Formula & Symmetry & Case & Theory & Remark & Computed energy gap [eV] & experimental value \\
\hline
rhombohedral VTiC₂ & R-3m, No. 166 & - & GGA-PBE & - & 0.0 & - \\
B₂CTe & - & free-standing 2D crystal, parallel-stacked bilayer, B on top of B & DFT-LDA & - & 0.0 & - \\
ordered In₀.₅Ga₀.₅S & - & free-standing 2D crystal, 2L, θ = 180°, S-over-hollow registry & HSE & - & 2.4 & - \\
InGaO2 & - & sheet, two layers, turned 180°, O over a hollow & HSE03 & doubtful: differences from other cells or methods may come from unequal k-meshes, smearings or other settings & 0.5 & - \\
CuPd & P4/nmm & 2 + 2 superlattice & GGA-PBE & - & 0.0 & CuPd (Pm-3m): band gap = 0 eV (metallic, no gap) \\
VPO3 & - & sheet & DFT-LDA & doubtful: a missing or small moment may come from starting with too little spin, or none & 0.2 & - \\
orthorhombic Si₂CGe & Pmn2₁, No. 31 & - & DFT-LDA & - & 0.0 & - \\
tetragonal BaSrTaSnO₆ & P4/mmm, No. 123 & m/n superlattice, m = 2, n = 2 & SCAN & - & 0.0 & - \\
rhombohedral PdCl₂ & R-3m, No. 166 & - & LDA (VWN) & - & 0.0 & - \\
InGaSeTe & - & free-standing 2D crystal, 2L, θ = 180°, Se atop Te & r²SCAN+D3(BJ) & - & 0.5 & - \\
monoclinic RuPtNi₂Si₂Ge₂ & Pm, No. 6 & m/n superlattice, m = 1, n = 1 & DFT-LDA & - & 0.0 & - \\
In3GaTe2SeS & P3m1 & 3 + 3 superlattice & HSE06@PBE & doubtful: a single step from semilocal orbitals may not be sound here & 0.5 & - \\